First-principles data

formula, symmetry, system, method, remark, V/N [Å3/atom], experiment
TiMo3As8, Pm, -, PET-MAD-S 1.6 (machine-learned potential), -, 17.0, -
Be8HfSc3, Fmmm, -, PBEsol+SOC, -, 13.3, -
C12H18P2O5, P1, P = 1.5 GPa, PET-OMat-S+D3(BJ) (machine-learned potential), -, 8.3, -
La4Ir3Zn, Pmm2, +4.5% [100] uniaxial strain, PBEsol, -, 24.0, -
Ta5Mn3, P4/mmm, -, PBEsol, -, 14.9, -
LaY3Ag4O4, I4mm, -, r²SCAN, -, 19.1, -
AlGa4NP4, P1, -0.8% biaxial strain parallel to (001), r²SCAN, -, 17.9, -
Fe3Ir2Ni5, P3m1, -1.5% [0001] uniaxial strain, PBEsol, -, 11.5, -
SrPbHf2O6, Imm2, -0.75% biaxial strain parallel to (100), MACE-MPA-0 (machine-learned potential), -, 14.0, -
Sr2ZrPtO6, I4/m, -, HSE06, -, 13.0, -
H4SnNCl3, R3, -, PBEsol, -, 18.5, -
AuAgC4N4, P2/c, -, PET-OMAD-S (machine-learned potential), doubtful: it relaxed to a cell whose proportions differ from the given one's by over 8%, 19.3, -
La6Bi3PS2, C2/m, -, r²SCAN, -, 31.4, -
WTe2F, R-3m, -, PBEsol, -, 22.3, -
CO2-III, Cmce, P = 6 GPa, r2SCAN+rVV10, -, 10.5, "CO2 (Pa-3) at ambient pressure: volume = 14.82 Å³/atom (150 K, diffraction)"
InGa4Sb2As3, Imm2, -, PBEsol, -, 26.1, -